compound; space group; functional; result; observed
C10H13NaO9; P-1; r²SCAN+rVV10 shifted to the HSE06 gap; "RI (long-wavelength limit) 1.60; optical dielectric constant 2.55; RI at 589 nm 1.61; long-wavelength birefringence 0.198; optical birefringence at 589 nm 0.209; νd 58"; -
barium hexahydroxocuprate(II) (Ba2Cu(OH)6); P2_1/c, #14; HSE06; theoretical band gap 4.3 eV; -
BaZnPuO5; C2/c; r²SCAN; "electron effective mass at 2° from the c axis 4.1 m_0; electron effective mass along the b axis 13 m_0; me* at 2° from the (100) plane normal 28 m_0"; -
Tl3Bi2ScTe6; C2/m, #12; r²SCAN+rVV10; "formation energy relative to the convex hull 4 meV/atom; E_coh per atom 3.20 eV/atom; mass density 7.58 g/cm3; formation energy per atom including spin-orbit coupling -0.514 eV/atom"; -
chalcopyrite copper aluminum telluride; -; r²SCAN+rVV10; bulk modulus (K) 58.9 GPa; -
K2Ni3Te4; Fmmm, #69; r²SCAN+rVV10; formation energy from the elements -0.5 eV/atom; -
LiFe2Br8; P-1, #2; r²SCAN+U+rVV10; formation energy from the elements -0.7 eV/atom; -
Sc2InSn; P4/mmm, #123; r²SCAN; "unscreened free-electron (Drude) plasma energy 4.40 eV; minimum principal-axis bare plasma energy ħω_p,min 3.78 eV; lowest-energy plasmon 13.64 eV; percentage of solar radiation absorbed by an opaque slab 46 %; VLT (10 nm film) 25 %; width of the hyperbolic frequency range 0.00 eV"; -
RbCdFeCl5; C2/c, #15; r²SCAN+U+rVV10; formation energy from the elements -1.5 eV/atom; -
ZnGa12Al6; R-3, #148; r²SCAN; "unscreened free-electron (Drude) plasma energy 6.95 eV; minimum principal-axis bare plasma energy ħω_p,min 6.26 eV; lowest-energy plasmon 14.11 eV; localized surface plasmon resonance quality factor −ε1/ε2 at 633 nm 2.2; percentage of solar radiation absorbed by an opaque slab 11 %; VLT (10 nm film) 9 %"; -
MgIn6Bi; C2/m; r²SCAN; "occupation n_5s per In atom 1.3; centre of gravity of the occupied In 5s states with respect to the Fermi energy -5.10 eV; occupation n_5p per In atom 1.9; centre of gravity of the occupied In 5p states with respect to the Fermi energy -3.02 eV; occupation n_6s per Bi atom 1.7; centre of gravity of the occupied Bi 6s states with respect to the Fermi energy -10.90 eV"; -
LiAlGeS4; I-4, #82; r²SCAN + SOC; "spin-splitting energy ΔE (VB) 9 meV; spin splitting of the conduction band 0.00 meV"; -
La3CuGa10; Pmmm, #47; r²SCAN; "width of the hyperbolic frequency range 0.00 eV; interband ε2 averaged over 800–2500 nm 35"; -
YRh2In2; P2_1/m, #11; r²SCAN; "width of the hyperbolic frequency range 0.00 eV; interband ε2 averaged over 800–2500 nm 33"; -
VAgGa; P2_1/m, #11; r²SCAN; formation energy from the elements -0.1 eV/atom; -
pyrite-type iridium ditelluride; -; r²SCAN; "ωp 3.63 eV; vF,rms 3.87 ×10⁵ m/s; figure of merit ρ0λ 15.3 ×10⁻¹⁶ Ω m²"; IrTe2 (P-3m1): plasma energy = 4.84 eV (single crystal, in the basal plane, 300 K, reflectance)
NaGa2VO6; C2/c, #15; r²SCAN; "Vzz(Na) -0.89 ×10²¹ V/m²; ηQ(Na) 0.67; magnitude of the Na quadrupole coupling constant 2.24 MHz; highest nuclear quadrupole resonance frequency of sodium 1.20 MHz; Vzz(Ga) -4.95 ×10²¹ V/m²; ηQ(Ga) 0.37"; -
Co2Ga2Sn; P-3m1; r²SCAN; Co-site μ_spin magnitude (incl. SOC) 0.60 Bohr magnetons; -
NiCu2Au2; C2/m, #12; r²SCAN; interband ε2 averaged over 800–2500 nm 24; -
Ta3Be2B4; C2/m, #12; r²SCAN; "optical dielectric constant (real part, 633 nm) 6.1; optical dielectric constant (imaginary part, 633 nm) 22"; -
Li2SrPbSb2; P-3m1, #164; r²SCAN+rVV10; theoretical direct band gap with SOC 0.25 eV; -
CaMg5Zn2; Immm, #71; r²SCAN; "C_abs/V of a small sphere in water (400–700 nm) 12 μm²/μm³; C_abs/V of a small sphere in water (700–1350 nm) 3.0 μm²/μm³"; -
Ag3PtCl6F2; C2/m, #12; r²SCAN; mean atomic volume 21 Å³/atom; -
YRhCuSi2; I-4m2, #119; r²SCAN; "ε2^inter(3 eV) 9.1; ε2^inter(5 eV) 7.2"; -